First-principles data

CuAu2Te4 (C2/m) / PET-OMAD-S (machine-learned potential) / isotropic shear modulus μ (Hill approximation) 18.79 GPa / modulus of elasticity (Hill average) 52.18 GPa / Poisson's ratio (Voigt–Reuss–Hill average) 0.388 / longitudinal acoustic velocity (polycrystalline average) 3.261 km s⁻¹ / vt (polycrystal) 1.393 km s⁻¹ / Debye temperature derived from elastic moduli 163.2 K
orthorhombic AlY4Se2 (Cmcm), (110) surface plane, film thickness 7.6 Å / HSE (remark: doubtful: it includes the strain energy of another functional's geometry) / E_surf 1.0 J m-2
tetragonal Cu4La3P4O2 (I4/mmm), Cu_{P}^0 defect (4-fold site), 26-atom supercell, referenced to the pure elements / MACE-MPA-0 (machine-learned potential) / ΔEf 1.7 eV
monoclinic Y4GeBiSe2 (P2/m), Se_{i}^0 defect, 32-atom supercell, referenced to the pure elements / r²SCAN / ΔEf 0.7 eV
tetragonal Cu2PtCo (P4mm), Ir_{Pt} defect, 1-in-8 replacement / r²SCAN / unit-cell edge length a 2.685 Å / cell parameter along the c axis 6.890 Å / mean dopant–neighbour distance over the 12 closest atoms 2.633 Å / relative change in mean atomic volume -0.162 %
SiSbSe3, sheet / DFT-LDA / ionization potential (IP) 5.4 eV
Pb5S2SeTe2 (Imm2), (010) surface, 9.3 Å film / DFT-LDA (remark: doubtful: it includes the strain energy of another functional's geometry) / E_surf 0.3 J m-2
monoclinic Mo5Nb (C2/m), (010) surface plane, film thickness 4.5 Å / WC / work function 4.1 eV
chernovite (YAsO4) / GGA-PBEsol / highest Gamma-point phonon wavenumber of the calculated cell 862.8 cm⁻¹ / hole conductivity effective mass (directional harmonic mean) 2.807 m0
CdMn2Br6 (P-31m), sheet, 2 layers / BEEF-vdW (remark: doubtful) / hole conductivity effective mass (directional harmonic mean) 1.056 m0
cubic CaLi2Ge (Fm-3m), (110) surface plane, film thickness 11.6 Å / SCAN+rVV10 / mean density of states in a window of roughly ±0.2 eV centred on EF 0.192 states/eV per atom
trigonal Ga6Au3Sr2 (P31m), V_{Ga}^0 defect (4-fold site), 33-atom supercell, referenced to the pure elements / HSE (remark: doubtful: it includes the strain energy of another functional's geometry) / ΔEf 1.2 eV
tetragonal PbTe2 (I4/mcm), (100) surface plane, film thickness 10.3 Å / r²SCAN / ionization potential (IP) 4.8 eV
tetragonal Ga2S3 (I41md) / vdW-DF2 / ΔHf -0.7 eV atom⁻¹ [experiment: Ga2S3 (Cc): formation enthalpy = -516 kJ/mol (298 K, thermochemical tables)]
rhombohedral AuPd3P8 (R-3), V_{Pd}^0 defect, simulation box of 24 atoms / GGA-PBEsol / mean density of states in a window of roughly ±0.4 eV centred on EF 0.328 states/eV per atom
tetragonal Ga2Au2Y (I4/mmm), Y_{Ga}^0 defect, 25-atom supercell, referenced to the pure elements / HSE (remark: doubtful: it includes the strain energy of another functional's geometry) / ΔEf 0.2 eV
Sc3As2S (P-3m1) / PET-MAD-S 1.6 (machine-learned potential) / isotropic shear modulus μ (Hill approximation) 58.60 GPa / modulus of elasticity (Hill average) 143.0 GPa / second-order elastic constant C11 161.6 GPa / second-order elastic constant C12 42.89 GPa / second-order elastic constant C13 53.96 GPa / second-order elastic constant C33 142.5 GPa
orthorhombic MoW2NbS8 (Pmm2) / rev-vdW-DF2 / mean density of states in a window of roughly ±0.4 eV centred on EF 0.300 states/eV per atom
D03 Fe3Ge, Be_{Fe} defect (next to 4 Fe and 4 Ge), 1-in-24 replacement / r2SCAN+rVV10 / mean density of states in a window of roughly ±0.4 eV centred on EF 0.676 states/eV per atom / near-EF spin polarization -44.67 % / total magnetization of the cell 54.7 μ_B / max. atomic spin moment ms 2.724 μ_B
orthorhombic Ga2Zr5Sb (Fmmm) / r2SCAN-L / mean density of states in a window of roughly ±0.4 eV centred on EF 1.129 states/eV per atom
TaNb4VC3 (P3m1), neutral Ta interstitial, 36-atom cell, from the pure elements / MACE-MPA-0 (machine-learned potential) (remark: doubtful: a label or description may not fit the structure that was computed) / ΔEf 7.2 eV
MnPd2O6 (P-31m) / rVV10 (remark: without LO-TO splitting) / ω_max(Γ) 549 cm⁻¹
tetragonal Al5CuIr4 (P4/mmm), (110) surface plane, film thickness 8.4 Å / SOGGA / work function 5.0 eV
ZrTaN3 (Pnma), Ge substituting for Ta, 1 in 8 / r²SCAN / theoretical highest occupied to lowest unoccupied eigenvalue gap 0.123 eV